Computed values

Sr2PbCl6 (P42/mnm) by r2SCAN+rVV10 shifted to the HSE06 gap -> onset of direct absorption at 1 per μm 5.58 eV, calculated onset above band gap 0.00 eV, onset of direct absorption at 10 per μm 5.59 eV, direct absorption at 589 nm 0.00 per μm, efficiency of an ideal solar cell 0.5 μm thick by direct absorption 0.0 %
Sr2Mg3 (Fdd2) by DFT-r2SCAN -> width of hyperbolic range 0.00 eV, mean interband ε2 from 800 to 2500 nm 34
MgSc2HfN4 (P2/m) by DFT-r2SCAN -> elastic constant (C11) 437 GPa, elastic constant (C12) 97.8 GPa, elastic constant (C13) 96.5 GPa, elastic constant (C22) 454 GPa, elastic constant (C23) 86.4 GPa, elastic constant (C33) 462 GPa
ScFe3Ge2 (P63/mmc) by DFT-r2SCAN -> formation energy -0.31 eV per atom
elpasolite Cs2KInF6 by DFT-r2SCAN -> energy above hull 0.0 meV/atom, cohesive energy 4.01 eV/atom, density 4.47 g/cm³
Hf6IrGa2 (P-62m) by DFT-r2SCAN -> mean interband ε2 from 800 to 2500 nm 30
KLiNp2Br8 (P-1) by r2SCAN+U -> energy above hull 68 meV/atom, density 4.50 g/cm³
SnTeS4 (P2/m) by r2SCAN+rVV10 -> bulk over shear modulus 1.70, longitudinal sound speed 3.66 km/s, transverse sound speed 2.10 km/s, mean sound speed 2.33 km/s, Debye temperature 241 K, minimum lattice thermal conductivity 0.53 W/(m K)
Rh2O3(II)-type Ga2O3 by DFT-r2SCAN -> distance to the next valence band 0.00 eV
CaO3 (Aea2) by DFT-r2SCAN -> distance to the next valence band 0.48 eV
Tl2WCl6 (I4/mmm) by GW (G0W0 from HSE06) -> calculated least direct gap 2.18 eV, quasiparticle weight at valence top 0.79, quasiparticle weight at conduction bottom 0.79
open-framework Si (Si24) by DFT-HSE06 -> calculated least direct gap 1.63 eV, calculated band gap with spin-orbit coupling 1.51 eV [lab value: smallest direct gap 1.51 eV (single crystal, optical absorption), band gap 1.3 eV (open-framework Si24, quasidirect)]
Cs3Rb2TlBr6 (C2/m) by r2SCAN+rVV10 shifted to the HSE06 gap -> onset of direct absorption at 1 per μm 4.77 eV, calculated onset above band gap 0.10 eV, onset of direct absorption at 10 per μm 5.38 eV, direct absorption at 589 nm 0.00 per μm, efficiency of an ideal solar cell 0.5 μm thick by direct absorption 0.0 %
RbCuMnBr6 (C2) by r2SCAN+U+rVV10 -> formation energy -0.95 eV per atom
K3NaPa2Te6 (C2/m) by r2SCAN+rVV10 -> electrons per atom (filled shells, K 3p) 6.0, band centre from the valence band top (filled shells, K 3p) -14.40 eV, electrons per atom (filled shells, Pa 6d) 2.5, electrons per atom (filled shells, Pa 5f) 1.8, band centre from the valence band top (filled shells, Pa 5f) -0.68 eV, electrons per atom (filled shells, Te 5s) 1.7
La6Ir2SeS3 (C2/m) by r2SCAN+rVV10 -> states at the Fermi level per eV per atom of its element (La 5d) 0.79, states at the Fermi level per eV per atom of its element (La 4f) 0.088, states at the Fermi level per eV per atom of its element (Ir 5d) 0.15, states at the Fermi level per eV per atom of its element (Se 4p) 0.048, states at the Fermi level per eV per atom of its element (S 3p) 0.10